Computed values

When ordered W₀.₇₅Mo₀.₂₅O₃ in P4mm (-0.75% equibiaxial strain in (001)) is calculated with GGA-PBEsol, the volume is 13.8 Å³/atom. When Mg₆O₄SeS in P-3m1 is calculated with SevenNet-0 (machine-learned potential), the volume is 12.6 Å³/atom. We ran r2SCAN+D4 on Cd2SSe in P3m1 and found that its volume is 26.8 Å³/atom. When ZrPbS4 in P3m1 is calculated with rev-vdW-DF2, the volume is 23.5 Å³/atom. We ran PET-OMAD-S+D3(BJ) (machine-learned potential) on ordered Hf₀.₂₅Ti₀.₇₅O₂ in Pmmm (uniaxially strained by +1.6% along [010]) and found that its volume is 10.8 Å³/atom. When CoNiGeSi in P4mm (+3% biaxial strain in the (100) plane) is calculated with PET-OMat-S (machine-learned potential), the volume is 12.4 Å³/atom. When AlBNP in P3m1 (-3% equibiaxial strain in (0001)) is calculated with r²SCAN, the volume is 10.9 Å³/atom. We ran GGA-PBEsol on Sc₂BN₃ in P6₃mc and found that its volume is 11.6 Å³/atom. We ran GFN1-xTB (tight binding) on Ga₅AlAs₆ in P3m1 (-1.2% equibiaxial strain in (0001)) and found that its volume is 23.3 Å³/atom. When Ge₃C in P2/m is calculated with SevenNet-l3i5 (machine-learned potential), the volume is 18.4 Å³/atom. We ran MACE-MPA-0 (machine-learned potential) on Ag₃AuCu₂Sn₂ in Amm2 (under 5 GPa) and found that its volume is 17.0 Å³/atom. We ran PET-OMat-S (machine-learned potential) on ordered Al₀.₅Ga₀.₅Bi in P3m1 and found that its volume is 33.8 Å³/atom. When Ge3Si in P3m1 is calculated with RPBE+D3, the volume is 23.0 Å³/atom. When Nb₅Ga₁₃ in Cmmm is calculated with GGA-PBE, the volume is 16.3 Å³/atom. In experiments on Nb5Ga13 (Cmmm), the volume is 15.99 Å³/atom (diffraction). When KZnP in P6₃/mmc (+2% equibiaxial strain in (0001)) is calculated with PBE+D4, the volume is 25.0 Å³/atom. Measurements on unstrained KZnP (P63/mmc) find a volume of 24.48 Å³/atom (diffraction). We ran GGA-PBEsol on BiGaO3 in P63/mmc (at 3 GPa) and found that its volume is 13.2 Å³/atom. When zinc-blende CdSe in F-43m is calculated with PBE+D3(BJ), the volume is 28.7 Å³/atom. In the lab, CdSe (P63mc) shows a volume of 28.05 Å³/atom (diffraction). When ferroelectric LiTaO₃ in R3c (uniaxially strained by -0.75% along [11-20]) is calculated with r²SCAN, the volume is 10.5 Å³/atom. Measurements on unstrained LiTaO3 (R3c) find a volume of 10.57 Å³/atom (293 K, diffraction). We ran non-SCC DFTB (tight binding) on SiC₂ in P-3m1 (-1% equibiaxial strain in (0001)) and found that its volume is 9.2 Å³/atom. When wurtzite InAs in P63mc is calculated with PET-OMat-S (machine-learned potential), the volume is 29.7 Å³/atom. In the lab, InAs (F-43m) shows a volume of 27.79 Å³/atom (diffraction). When TiMoC2 in R-3m (at 9 GPa) is calculated with CHGNet 0.3.0 (machine-learned potential), the volume is 9.9 Å³/atom. We ran GGA-PBEsol on Hf₂ZrCN in R3m and found that its volume is 14.4 Å³/atom. When CuGeO₂ in P4/nmm is calculated with rev-vdW-DF2, the volume is 13.4 Å³/atom. When ordered Sn₀.₂₅Ge₀.₇₅O₂ in P2 (uniaxially strained by -2% along [001]) is calculated with PET-OMat-S (machine-learned potential), the volume is 10.2 Å³/atom.